First-principles data

## orthorhombic ordered GaP0.5As0.5 [Cmm2], ε_[100] = -3%, uniaxial
PBEsol results
unit-cell parameter a: 7.609 Å
unit-cell parameter b: 15.70 Å
c: 5.615 Å
density: 4.859 g/cm³
⟨d_NN⟩: 2.366 Å
smallest first-neighbour distance of arsenic: 2.404 Å

## rhombohedral KAsO2 [R-3m]
PBE results
remark: without LO-TO splitting
highest Γ-point phonon frequency: 428 cm-1

## orthorhombic KLaHf2O6 [Amm2], under 4 GPa
PBEsol results
remark: doubtful
orientationally averaged effective hole mass (harmonic average): 1.293 mₑ

## HfPtSe3Te, isolated sheet, in-plane strain: +0.8%, biaxial
LDA results
remark: doubtful: so small a gap may close between the k-points
calculated bandgap: 0.04 eV

## monoclinic ordered Mg0.5Zn0.5Cl2 [C2/m], (100) in-plane biaxial strain of +3.6%
CHGNet 0.3.0+D3(BJ) (machine-learned potential) results
mean atomic volume: 22.6 A^3/atom

## monoclinic ordered In0.75Ga0.25Te [Pm]
PET-MAD-S 1.6+D3(BJ) (machine-learned potential) results
bulk modulus: 26 GPa

## In2AlN3 [Immm], on the lattice of Sc2AlN3
HSE06 results
calculated bandgap: 2.70 eV

## perovskite MgGeO3 [Pnma], (001) in-plane biaxial strain of +0.5%
rigid-ion Morse (force field) results
mean atomic volume: 9.5 A^3/atom
observed: unstrained MgGeO3 (C2/c): volume 10.88 Å³/atom (293 K, diffraction)

## Pb2BiTaO6 [Amm2], -0.5% biaxial strain in the (001) plane
PBE results
calculated E_g (direct): 1.839 eV

## tetragonal MgFeO2 [P4/mmm]
PBE results
density: 4.529 g/cm³
⟨d_NN⟩: 2.009 Å
unit-cell parameter a: 3.774 Å
c: 2.887 Å
average nearest-neighbor distance at the 8-coordinate Mg site: 2.376 Å

## trigonal W3MoS2Se6 [P3m1]
PBE+D3(BJ) results
mean atomic volume: 19.2 A^3/atom

## hexagonal YMn3CoB [P6/mmm]
PBE results
mean atomic volume: 13.2 A^3/atom

## orthorhombic WTiO4 [Cmmm], (001) in-plane biaxial strain of +1.5%
PBEsol results
unit-cell parameter a: 6.727 Å
unit-cell parameter b: 6.961 Å
c: 2.802 Å
density: 7.486 g/cm³
⟨d_NN⟩: 1.990 Å
smallest first-neighbour distance of titanium: 1.973 Å

## tetragonal BaNiS2 [P4/nmm], ε_[110] = -1%, uniaxial
PBEsol results
strain energy: 1.039 meV atom⁻¹
σ (uniaxial, tension positive): -1.528 GPa

## NaLaZr2O6 [I-42m]
PBE0@PBE results
calculated E_g (direct): 6.439 eV

## monoclinic FeNiO2 [P2/m]
PBE results
average nearest-neighbor distance at the 6-coordinate Fe site: 2.129 Å